Simulation summary

Ta2MoN3 (space group R32) by r²SCAN => volume per atom 10.6 A^3/atom
ZnCdHg2I8 (space group I-42m) by PET-OMAD-S+D3(BJ) (machine-learned potential) => volume per atom 35.5 A^3/atom
HfScN2 (space group P4/mmm) by r²SCAN => volume per atom 11.4 A^3/atom
Ti3CN2 (space group C2/m, monoclinic) by PET-MAD-S 1.6 (machine-learned potential) => volume per atom 9.8 A^3/atom
beta-InSe by LDA => volume per atom 28.4 A^3/atom
γ-TiCu by LDA => volume per atom 13.3 A^3/atom; vs observed: volume = 14.22 Å³/atom (diffraction)
LaYB4C4 (space group P4/m, tetragonal) by PBE => volume per atom 11.0 A^3/atom
h-WO3 (space group P6/mmm, hexagonal) by MACE-MPA-0 (machine-learned potential) => volume per atom 15.7 A^3/atom; vs observed: volume = 14.99 Å³/atom (diffraction)